Simulation summary

Formula; Symmetry; Case; Method; Remark; Calculated band gap [eV]; expt.
Cs3BO3; P63/m; -; LDA; -; 0.72; -
Sc8Zr2LiZn; I4/mmm; -; HSEsol; -; 0.00; -
AuGaO2; R-3m; P = 15 GPa; r2SCAN-L; -; 0.20; -
V2S; P4/nmm; -; r2SCAN+D3(BJ); -; 0.00; -
Ga2Te5; I4/m; uniaxial [100] strain of +2.25%; HSE06; -; 1.67; Ga2Te5 (I4/m): smallest direct gap 1.36 eV (film, optical absorption corrected for scattering)
w-BN; P63mc; uniaxial [11-20] strain of -1.5%; QSGW; -; 7.13; unstrained BN (phase not stated): band gap 6.4 eV (300 K, indirect)
Rb4LiH5; R-3m; -; HSE06; -; 3.82; -
Pt6Al2B; Fm-3m; -; rev-vdW-DF2; -; 0.00; -
L21 Fe2GaV; -; under biaxial strain of -0.75% in the (001) plane; HSE06; -; 1.02; -
CoPtCu10; C2/m; at 1.5 GPa; HSE06; -; 0.00; -
P2S3; P21/c; -; BEEF-vdW; doubtful: it relaxed to a cell whose proportions differ from the given one's by over 8%; 2.46; -
Be2F3I; Cm; -; CAM-B3LYP; -; 8.79; -